Simulation summary

Calculations on Ti2OsPt in I4/mmm with PBE yield an E_f of -0.69 eV per atom. Calculations on monoclinic MnFeO2(OH)2 in P21, No. 4 with r2SCAN yield an E_f of -1.56 eV per atom. Calculations on Na2PdBr6 in P-31m with r2SCAN+rVV10 yield an E_f of -0.85 eV per atom. Calculations on ottemannite (ditin trisulfide) with r2SCAN yield an E_f of -0.49 eV per atom. Measurements on it find a formation enthalpy of -254 kJ/mol (at 298 K, by Knudsen effusion). With r2SCAN, we obtain for CsRbAu2O2 in Immm an E_f of -0.94 eV per atom. With rev-vdW-DF2, we obtain for CsCl-type caesium bromide an E_f of -1.86 eV per atom. In experiments on it, the formation enthalpy is -400 kJ/mol, or -2.07 eV/atom (298 K). With r2SCAN+rVV10, we obtain for LaTeI in Pnma (no spin) an E_f of -1.76 eV per atom. Calculations on hexagonal NaSnN in P63mc, No. 186 with r2SCAN yield an E_f of -0.18 eV per atom. With r2SCAN, we obtain for cubic Ra2LuNbO6 in Fm-3m, No. 225 an E_f of -3.34 eV per atom. Calculations on orthorhombic Th2ZrO6 in Imm2, No. 44 with HSE06 yield an E_f of -3.80 eV per atom. With r2SCAN, we obtain for tetragonal RbPt2HgTl in I-4m2, No. 119 an E_f of -0.14 eV per atom. Calculations on trigonal ScSI in P3m1, No. 156 with r2SCAN+D4 yield an E_f of -1.82 eV per atom. Calculations on EuMgSi in P-62m with r2SCAN yield an E_f of -0.50 eV per atom. With rev-vdW-DF2, we obtain for Lu3SeI7 in P3m1 an E_f of -1.40 eV per atom. Calculations on LiMn2O4 in Fd-3m with PBE yield an E_f of -1.78 eV per atom. In the lab, it shows a formation enthalpy of -1381 kJ/mol (298 K). Calculations on rhombohedral Cs4BiSbCl12 in R-3m, No. 166 with r2SCAN+rVV10 yield an E_f of -1.72 eV per atom.